barium nickelate (BaNiO3) in P63mc, +0.75% biaxial strain in the (0001) plane
functional: DSH
calculated band gap: 4.02 eV

V3B2 in P4/mbm, -1.6% biaxial strain in the (001) plane
functional: r²SCAN
V/N: 9.6 Å3/atom
experiment: unstrained V3B2 (P4/mbm): volume 10.02 Å³/atom (diffraction)

Hf2Mn3Fe in R-3m, +1.5% biaxial strain in the (10-10) plane
functional: PBEsol+DMFT
largest long-lived d-shell local moment in the paramagnetic state: 0.875 μ_B
largest equal-time local magnetic moment of any d shell: 2.206 μ_B
mass enhancement m*/m: 1.876

silicon carbide (SiC) in P21/m, at 2.5 GPa
functional: r²SCAN
V/N: 10.4 Å3/atom
experiment: SiC (R3m) at ambient pressure: volume 10.33 Å³/atom (diffraction)